DFT results

Formula; Space group; Case; experiment; Theory; Remark; Average volume per atom [Å3/atom]
1T-NiTe2; P-3m1; -; volume 22.94 Å³/atom (diffraction); vdW-DF2; -; 27.6
beta-Co; -; -; volume 11.13 Å³/atom (diffraction); SevenNet-l3i5 (machine-learned potential); -; 10.9
K2CuSb; Cmcm; +1% biaxial strain parallel to (001); -; PET-OMAD-S (machine-learned potential); -; 31.7
half-Heusler LaPtBi; -; -; -; DFT-PBE; -; 28.6
In6P5As; C222; -; -; GFN1-xTB (tight binding); -; 26.8
SnPb2SeTe2; P-3m1; +1.2% uniaxial strain along [11-20]; -; SevenNet-0 (machine-learned potential); -; 32.9
In7PAs3Sb3; Imm2; -1% biaxial strain parallel to (001); -; PET-OMAD-S (machine-learned potential); -; 30.2
HfNb2N3; P-3m1; -; -; PET-OMat-S (machine-learned potential); -; 11.3
CsPbSnI5; Fmmm; uniaxial strain ∥ [010]: +0.5%; -; revPBE+D3(BJ); -; 40.5
breithauptite (NiSb); -; -; volume 17.22 Å³/atom (diffraction); DFT (LDA); -; 16.5
ZrTiN2; P-6m2; -1.5% biaxial strain parallel to (0001); -; DFT (LDA); -; 10.1
P2WO8; Pnnm; -; -; PET-OMat-S (machine-learned potential); -; 14.1
chalcopyrite CuGaSe2; I-42d; +1.2% biaxial strain in the (001) plane; unstrained CuGaSe2 (I-42d): volume 21.76 Å³/atom (293 K, diffraction); DFT-PBEsol; -; 21.9
AlB2-type NbB2; P6/mmm; -; -; SCAN; -; 9.3
Mg2AsBr; R3m; at a pressure of 2 GPa; -; vdW-DF-cx; -; 27.4
AgCuNiSn; Pmm2; -; -; DFT-PBE; -; 15.6
WMoAgAl5; P4/mmm; +2.4% biaxial strain parallel to (100); -; optB88-vdW; -; 16.1
AuCd; P6_3/mmc; -; AuCd (Pm-3m): volume 18.30 Å³/atom (diffraction); DFT-PBE; -; 23.1
WMo2; P-3m1; -; -; DFT-r2SCAN; -; 15.7
GeSi3; P-3m1; -; -; PET-OMAD-S (machine-learned potential); -; 20.6
In3Al2As5; R3m; +1% biaxial strain parallel to (0001); -; PET-OMAD-S+D3(BJ) (machine-learned potential); -; 25.6
Li3Fe2Si2O8; Pc; -; -; PBE+U; -; 11.9
SiSn; P6_3/mmc; -; -; SevenNet-l3i5 (machine-learned potential); -; 23.1
BaSrPb2O6; Imm2; -; -; DFT-r2SCAN; -; 15.4
Pd; Fm-3m; at a pressure of 5 GPa; Pd (Fm-3m) at ambient pressure: volume 14.71 Å³/atom (diffraction); GFN1-xTB (tight binding); -; 15.3
SnGeO4; Cmmm; +1% biaxial strain parallel to (001); -; PET-OMat-S (machine-learned potential); -; 11.3
GaAlSb2; R3m; -; -; DFT-r2SCAN; -; 29.1
LaTiO3; P3m1; -; LaTiO3 (Pm-3m): volume 12.05 Å³/atom (diffraction); SevenNet-l3i5 (machine-learned potential); doubtful: it relaxed to a cell whose proportions differ from the given one's by over 8%; 13.9
Sn3SiGe4; P3m1; +0.5% biaxial strain parallel to (0001); -; DFT-PBE; -; 28.1
FePtNi2; Pmma; -; -; EAM (force field); -; 11.7
epsilon-FeSi; P213; -; -; DFT-r2SCAN; -; 10.7
Hf3ZrO8; Amm2; uniaxial strain ∥ [001]: -0.5%; -; PET-OMAD-S (machine-learned potential); -; 10.9